DFT results

Ga2ZnGe2O8 in #64 was studied in r2SCAN, where its calculated band gap equals 2.38 eV.
tetragonal AuCsCl3 perovskite in #139 was studied in r2SCAN+rVV10, where its calculated band gap equals 0.56 eV.
InBiSe3 in #160 was studied in HSE06, where its calculated band gap equals 1.22 eV. In experiments on InBiSe3 (alloy, R-3m), the band gap is 0.85 eV (film, optical).
SrO2 in I4/mmm was studied in HSE06, where its calculated band gap equals 4.76 eV.
MgLiKSiS4 in #29 was studied in r2SCAN+rVV10, where its calculated band gap equals 3.84 eV.
Within HSE06, GaZnGeN3 in #4 is found to have a calculated band gap of 2.92 eV. When GaZnGeN3 (alloy, P63mc) is measured, the band gap is 3.03 eV (diffuse reflectance).
InC3Br in #166 was studied in HSE06, where its calculated band gap equals 0.06 eV.
Within r2SCAN+D4, Ge6S7 in #63 is found to have a calculated band gap of 0.94 eV.
OsB2 in P63/mmc was studied in HSE06+D3, where its calculated band gap equals 0.00 eV. In the lab, OsB2 (orthorhombic, Pmmn) shows a band gap of 0 eV (metallic, no gap).
Within HSE06, Ag2ZnSnTeS3 in Cm is found to have a calculated band gap of 0.90 eV.
GaInP2 in #26 was studied in DD-r2SCANH with spin-orbit coupling, where its calculated band gap equals 1.98 eV. Measurements on Ga0.5In0.5P (alloy, F-43m) find a band gap of 1.9 eV (298 K, direct, random alloy (disordered Ga/In)).
Within r2SCAN+rVV10, Al4GaP5 in #44 is found to have a calculated band gap of 1.85 eV.
Within HSE06, CuCsGeTe3 in #103 is found to have a calculated band gap of 1.38 eV.
Within HSE06, WCs3O3N in #198 is found to have a calculated band gap of 4.43 eV.
TiMg2S4 in #65 (start: HSE06) was studied in GW (G0W0 from HSE06), where its calculated band gap equals 1.78 eV.
Within HSE06, Ti4HgPb3O12 in #107 is found to have a calculated band gap of 2.81 eV.
Within HSE06, Al3Li2KAsP3 in #44 is found to have a calculated band gap of 0.91 eV.
Within HSE06, ScAsSe2S in Pnma is found to have a calculated band gap of 1.86 eV.
Sn2Ba6NI in #14 was studied in HSEsol, where its calculated band gap equals 0.89 eV.
CAsOF7 in P21/m was studied in HSE06, where its calculated band gap equals 7.42 eV.
Within HSE06, GeSiB7As7 in #25 is found to have a calculated band gap of 0.83 eV.
Within r2SCAN, CdAl2GeP4 in I-42m is found to have a calculated band gap of 1.62 eV.
Within HSE06, AsBrF2 in #29 is found to have a calculated band gap of 5.31 eV.
Cs2S2O6 in P63mc was studied in HSE06, where its calculated band gap equals 7.05 eV.
AcN (actinium nitride) in #225 was studied in HSE06, where its calculated band gap equals 0.50 eV.
SnHg2Ag3CsAs4Se12 in #112 was studied in HSE06, where its calculated band gap equals 1.87 eV.
Bi2P3N7 in #113 was studied in HSE06, where its calculated band gap equals 3.02 eV.
MgAl10O16 in R3m was studied in r2SCAN, where its calculated band gap equals 5.54 eV.
Within HSE06, ScYLiNaSeS3 in #160 is found to have a calculated band gap of 1.62 eV.
Within HSE06, In3As2P in #119 is found to have a calculated band gap of 0.73 eV. In experiments on In3As2P (alloy, F-43m), the band gap is 0.7 eV (0 K, transmission edge and photoluminescence).
Within HSE06, SF4 (sulphur tetrafluoride) in #43 is found to have a calculated band gap of 6.56 eV.
Ba3TeO6 (barium orthotellurate) in #14 was studied in an optimally tuned hybrid with spin-orbit coupling, where its calculated band gap equals 5.92 eV.